Computed values

PBEsol gives Zn₂Hg₂S₃Se [P3m1, no. 156] an incompressibility of 63 GPa.

PBEsol gives ZrHf₂SiO₈ [Pm, no. 6] (keeping the Hf₂ZrTiO₈ lattice) a calculated band gap of 3.94 eV.

MACE-MPA-0 (machine-learned potential) gives pyrite-type magnesium ditelluride [Pa3̄, no. 205] a mean atomic volume of 30.0 Å³ per atom. In the lab, it shows a volume of 28.89 Å³/atom (diffraction).

PBE gives Ga₄NiNd [Cmcm, no. 63] a mean atomic volume of 18.1 Å³ per atom.

MACE-MPA-0 (machine-learned potential) gives GaIn₂ScO₆ [R3, no. 146] ((0001) in-plane biaxial strain of +2.4%) a mean atomic volume of 12.4 Å³ per atom.

PBEsol predicts that Fe₂MoHfSb₂ [R3m, no. 160] has a mean atomic volume of 17.2 Å³ per atom.

rev-vdW-DF2 predicts that ZnPb₂Te₃ [I4̄m2, no. 119] (remark: doubtful: the gap is so narrow that the bands may be inverted) has a m_e* of 0.77 mₑ.

r2SCAN gives GaInS₂ [P4/mmm, no. 123] a ρ of 5.096 g/cm^3, a mean nearest-neighbor separation of 2.715 Å, a lattice parameter along the a axis of 3.863 Å, a unit-cell edge length c of 5.431 Å and a S-site bond length averaged over the 6 nearest neighbours of 2.726 Å.

PBE gives WMoGe2Si2 [Cm] (-1% biaxial strain in the (010) plane) a lattice parameter along the a axis of 8.628 Å, a unit-cell edge length b of 3.301 Å, a unit-cell edge length c of 12.62 Å, a ρ of 9.309 g/cm^3, a mean nearest-neighbor separation of 2.619 Å and a distance from molybdenum to the closest atom in its first coordination shell of 2.590 Å.

r2SCAN predicts that SnGe₄Si₇ [Cm, no. 8] (+0.75% uniaxial strain parallel to [010]) has a mean atomic volume of 22.1 Å³ per atom.

r2SCAN predicts that NbTaSi₂C₄ [P3m1, no. 156] (P3m1 ordering, 10% unlike pairs) has a calculated band gap of 0.00 eV.

PBE predicts that rutile-type ZrO2 [P42/mnm] has a ρ of 5.212 g/cm^3, a mean nearest-neighbor separation of 2.117 Å, a lattice parameter along the a axis of 4.903 Å, a unit-cell edge length c of 3.266 Å and a Zr-site bond length averaged over the 6 nearest neighbours of 2.118 Å. In experiments on ZrO2 (phase not stated), the density is 5.76 g/cm³.

rigid-ion Morse (force field) predicts that ZnMgO₂ [Pm, no. 6] ((010) in-plane biaxial strain of -2%) has a mean atomic volume of 11.7 Å³ per atom.

PBEsol gives 4H-carborundum ((0001) in-plane biaxial strain of -4.5%) a lattice parameter along the a axis of 2.941 Å, a unit-cell edge length c of 10.19 Å, a ρ of 3.490 g/cm^3, a mean nearest-neighbor separation of 1.826 Å, a distance from silicon to the closest atom in its first coordination shell of 1.825 Å and a longest Si–neighbour distance in the first coordination sphere of 1.878 Å. In the lab, unstrained SiC (4H, P63mc) shows a = 3.081, c = 10.085 Å and a density of 3.2 g/cm³.

PBE+D3(BJ) predicts that Al₂GaInO₆ [Cm, no. 8] ((100) in-plane biaxial strain of +4.5%) has a m_e* of 0.29 mₑ.

PBEsol gives CrFeSiGe [P2₁, no. 4] ((100) in-plane biaxial strain of +0.5%) an average DOS within approximately ±0.2 eV of the Fermi level of 0.864 states/eV per atom, a spin polarisation of the electronic states near the Fermi level of -14.55 %, a largest atomic spin magnetic moment of 0.764 μ_B, an energy relative to the unstrained structure of 0.616 meV atom⁻¹ and a direction-averaged in-plane stress σ_ip (positive for tension) of 1.895 GPa.

r2SCAN gives TiLaNO₂ [I2₁2₁2₁, no. 24] a calculated minimum direct band gap of 1.669 eV.

PBE predicts that MoSiO₄ [Cmmm, no. 65] has a ρ of 5.434 g/cm^3, a mean nearest-neighbor separation of 1.829 Å, a lattice parameter along the a axis of 6.401 Å, a unit-cell edge length b of 6.588 Å, a unit-cell edge length c of 2.725 Å and a Si-site bond length averaged over the 6 nearest neighbours of 1.797 Å.

PBEsol predicts that Al₂NP [P4̄m2, no. 115] has a Voigt–Reuss–Hill shear modulus of 58.05 GPa, an isotropic Young's modulus in the Voigt–Reuss–Hill (VRH) scheme of 149.6 GPa, an elastic stiffness c11 of 193.6 GPa, an elastic stiffness c12 of 67.63 GPa, an elastic stiffness c13 of 95.61 GPa and an elastic stiffness c33 of 154.9 GPa.

rVV10 gives NbMoSe4 [Pmma] (at 2 GPa) (remark: doubtful) an average DOS within approximately ±0.4 eV of the Fermi level of 0.516 states/eV per atom.

PBEsol predicts that Ti₃HfO₈ [Pm, no. 6] ((001) biaxial strain, ε_∥ = +2%, ε_⊥ = 0) has a m_e* of 1.15 mₑ.

PET-OMat-S (machine-learned potential) gives Co₃RuSi₈ [Cmmm, no. 65] a mean atomic volume of 13.6 Å³ per atom.

PBEsol gives AlGaIn₂As₃P [Cm, no. 8] ((001) in-plane biaxial strain of +2.4%) (remark: doubtful: the gap is so narrow that the bands may be inverted) a m_e* of 0.03 mₑ.

PBE gives SnCuNiCo [P2₁/m, no. 11] (-0.75% uniaxial strain parallel to [001]) an average DOS within approximately ±0.2 eV of the Fermi level of 0.969 states/eV per atom, a spin polarisation of the electronic states near the Fermi level of -49.29 %, a largest atomic spin magnetic moment of 1.212 μ_B, an energy relative to the unstrained structure of 0.350 meV atom⁻¹ and a uniaxial stress σ (positive in tension) of -1.081 GPa.

r2SCAN predicts that MgCaGe₂Si₂ [R3m, no. 160] (-4.5% [11̄00] uniaxial strain, lateral dimensions fixed) has an average DOS within approximately ±0.2 eV of the Fermi level of 0.164 states/eV per atom.

WC predicts that rhombohedral NiLaO₃ has an average DOS within approximately ±0.2 eV of the Fermi level of 0.377 states/eV per atom, a spin polarisation of the electronic states near the Fermi level of -34.23 % and a largest atomic spin magnetic moment of 0.348 μ_B.

PBEsol gives Ti₃Mg₂O₈ [P6₃mc, no. 186] (-0.75% uniaxial strain parallel to [0001]) a strain averaged over the two transverse directions of 0.140 %.

PBE gives Nb2TaVO8 [Cmm2] (remark: not the ground state) an average DOS within approximately ±0.4 eV of the Fermi level of 0.463 states/eV per atom, a spin polarisation of the electronic states near the Fermi level of 29.78 % and a largest atomic spin magnetic moment of 1.946 μ_B.

revPBE predicts that ZB gallium monoarsenide has a mean atomic volume of 24.5 Å³ per atom. Measurements on GaAs (F-43m) find a volume of 22.59 Å³/atom (diffraction).

PBEsol gives WCoIr [Imma] an average DOS within approximately ±0.2 eV of the Fermi level of 1.259 states/eV per atom, a spin polarisation of the electronic states near the Fermi level of -31.98 % and a largest atomic spin magnetic moment of 0.847 μ_B.

PBEsol predicts that Al₆ZnSiN₈ [Pm, no. 6] has a mean atomic volume of 10.4 Å³ per atom.

PBEsol predicts that 8H-zinc monosulfide ((0001) biaxial strain, ε_∥ = +2.4%, ε_⊥ = 0) has a m_e* of 0.16 mₑ. Experiment gives unstrained ZnS (phase not stated) an electron mass of 0.28 m_e (at Γ).